Simulation summary

[DFT-PBEsol] SiTeO4 in Cmmm, No. 65 (remark: doubtful: the gap is so narrow that the bands may be inverted): CBM effective mass = 0.97 m₀
[DFT-PBE] TaMoN2 in P63/mmc, No. 194, +1.5% equibiaxial strain in (10-10), other strain components zero: DOS near E_F (about ±0.2 eV) = 0.286 states/eV per atom, E_strained − E_unstrained = 12.07 meV atom⁻¹, direction-averaged in-plane stress σ_ip (positive for tension) = 12.08 GPa
[DFT-r2SCAN] BaAlPb in P-6m2, No. 187: ΔH_f = -0.5 eV atom⁻¹
[DFT-PBE] B1 sodium iodide, ε_biax = +2.4% in the (001) plane: calculated energy band gap = 3.5 eV; vs observed: unstrained NaI (Fm-3m): band gap = 5.8 eV
[HSEsol] cubic calcium titanate: calculated lowest direct band-gap energy E_dir = 3.768 eV; vs observed: CaTiO3 (orthorhombic perovskite, Pnma): smallest direct gap = 3.5 eV (Gamma-Gamma, approximate)
[DFT (LDA)] Zn2GeSiN4 in Pc, No. 7, -1% strain applied along the [001] axis: CBM effective mass = 0.26 m₀
[rev-vdW-DF2] CdCuO2 in P4/mmm, No. 123: V/N = 12 A^3/atom
[PBE+D3(BJ)] stannite-type copper zinc germanium selenide, ε_biax = -1.5% in the (001) plane: E_strained − E_unstrained = 2.399 meV atom⁻¹, direction-averaged in-plane stress σ_ip (positive for tension) = -1.163 GPa
[DFT-PBEsol] MoFeAl in I4mm: calculated energy band gap = 0.0 eV
[PET-OMAD-S (machine-learned potential)] SrMgTe4 in P21/c (remark: without LO-TO splitting): highest-frequency Γ mode without LO–TO splitting = 232 cm⁻¹
[GFN1-xTB (tight binding)] In2Ga3P5 in R3m, No. 160, ε_biax = -2.25% in the (0001) plane: V/N = 23 A^3/atom
[DFT (LDA)] thallium iodide (TlI), atomically thin sheet, +1% in-plane biaxial strain: direction-averaged hole mass m_h (harmonic mean) = 0.265 m₀, E_strained − E_unstrained = 1.319 meV atom⁻¹, mean in-plane 2D stress (positive = tensile) = 0.365 N/m
[WC] RbLiMgF4 in P4/mmm, No. 123, at 2 GPa: calculated energy band gap = 5.8 eV
[DFT (LDA)] Au3Ag2Sn in C2/m: V/N = 18 A^3/atom
[DFT-PBEsol] AlB2P2As in P3m1, No. 156, ε_biax = +2% in the (10-10) plane: DOS near E_F (about ±0.2 eV) = 0.246 states/eV per atom, E_strained − E_unstrained = 10.30 meV atom⁻¹, direction-averaged in-plane stress σ_ip (positive for tension) = 5.440 GPa
[DFT (LDA)] CaMnN2 in P63/mmc, spins alternating (10-10) planes (remark: doubtful: it includes the strain energy of another functional's geometry): total energy relative to the ferromagnetically initialized calculation = -36.18 meV per Mn atom
[DFT-PBEsol] SnSiO4 in P21, No. 4, ε_biax = +1% in the (001) plane: CBM effective mass = 0.60 m₀
[rev-vdW-DF2] Ti4WC5 in R-3m, No. 166: DOS near E_F (about ±0.2 eV) = 0.246 states/eV per atom
[vdW-DF-cx] CuMnO2 in P-1, +2.4% biaxial strain in the (100) plane: CBM effective mass = 0.94 m₀
[rigid-ion Morse (force field)] zirconium silicate (ZrSiO4) in Fmmm, No. 69: V/N = 25 A^3/atom; vs observed: ZrSiO4 (I41/amd): volume = 10.90 Å³/atom (diffraction)
[DFT-PBEsol] orthorhombic cesium lead bromide: longest Br bond length in the first coordination shell = 3.173 angstrom
[DFT-PBEsol] CoSe in P63/mmc: calculated density = 8.212 g/cm^3, nearest-neighbor distance averaged over all atoms = 2.415 angstrom, cell parameter a = 3.554 angstrom, c = 5.098 angstrom, mean distance between the cobalt site and the 6 closest atoms = 2.416 angstrom; vs observed: density = 7.65 g/cm³ (288 to 298 K), a = 3.62, c = 5.286 Å (NiAs type, 298 K)
[DFT-PBEsol] HfZr3O8 in C222, No. 21: CBM effective mass = 0.62 m₀
[DFT-PBE] WReO6 in P4/mmm, No. 123, at 5 GPa: V/N = 14 A^3/atom